DFT results

Task: estimate the DFT (r2SCAN) result for Ba1 Mg1 S2 [Pnma].
Answer: cell parameter a 7.246 Å, unit-cell edge length b 4.139 Å, c 14.09 Å, D_calc 3.549 g cm⁻³ and ⟨dNN⟩ 2.627 Å

Task: estimate the DFT (r2SCAN) result for Ir3 Ru3 V2 [P-6m2].
Answer: cell parameter a 5.412 Å, c 4.288 Å, D_calc 14.99 g cm⁻³ and ⟨dNN⟩ 2.642 Å

Q: What does DFT (r2SCAN) give for Ge1 Sb2 Se2 Te2 [R-3m] (-1% biaxial strain in the (10-10) plane)?
A: The cell parameter a is 4.171 Å, the c is 38.02 Å, the D_calc is 6.403 g cm⁻³, the ⟨dNN⟩ is 2.895 Å, the shortest Se–neighbor distance in the first coordination shell is 2.801 Å and the maximum first-shell bond length around selenium is 3.135 Å.

Task: estimate the DFT (r2SCAN) result for Ag2 S2 Sn1 Te2 Zn1 [Fmm2].
Answer: cell parameter a 8.097 Å, unit-cell edge length b 8.618 Å, c 12.50 Å, D_calc 5.475 g cm⁻³ and ⟨dNN⟩ 2.505 Å

Task: estimate the DFT (r2SCAN) result for Ba1 Cu3 O5 Sr1 [Amm2] (-3% biaxial strain in the (001) plane).
Answer: cell parameter a 3.557 Å, unit-cell edge length b 3.840 Å, c 20.86 Å, D_calc 5.778 g cm⁻³, ⟨dNN⟩ 2.024 Å and shortest O–neighbor distance in the first coordination shell 1.825 Å

In the lab, unstrained TiPd3 (Pm-3m) shows a = 3.82 Å (diffraction).
Task: estimate the DFT (r2SCAN) result for L12 TiPd3 (+0.75% biaxial strain in the (111) plane).
Answer: cell parameter a 3.906 Å, D_calc 10.23 g cm⁻³, ⟨dNN⟩ 2.751 Å, shortest Pd–neighbor distance in the first coordination shell 2.751 Å, maximum first-shell bond length around palladium 2.773 Å and strain along the (111) plane normal -0.495 %

Q: What does DFT (r2SCAN) give for Mg1 Mn4 Sn1 [F-43m]?
A: The cell parameter a is 6.803 Å, the D_calc is 7.654 g cm⁻³, the ⟨dNN⟩ is 2.541 Å and the average distance from Mn to its 6 nearest neighbors is 2.405 Å.

In the lab, HfO2 (phase not stated) shows a density of 10.108 g/cm³ (X-ray diffraction).
Q: What does DFT (r2SCAN) give for anatase hafnium dioxide [I4_1/amd]?
A: The cell parameter a is 3.979 Å, the c is 10.47 Å, the D_calc is 8.430 g cm⁻³, the ⟨dNN⟩ is 2.051 Å, the shortest Hf–neighbor distance in the first coordination shell is 2.051 Å and the maximum first-shell bond length around hafnium is 2.120 Å.